Calculated properties

M'-YTaO4 by HSE => computed least direct gap 6.10 eV, computed band gap with spin-orbit coupling 5.67 eV [experiment: optical gap = 5.1 eV (at an unstated temperature, from absorption and luminescence, on a powder); YTaO4 (C2/c): band gap = 5.0 eV (transmittance)]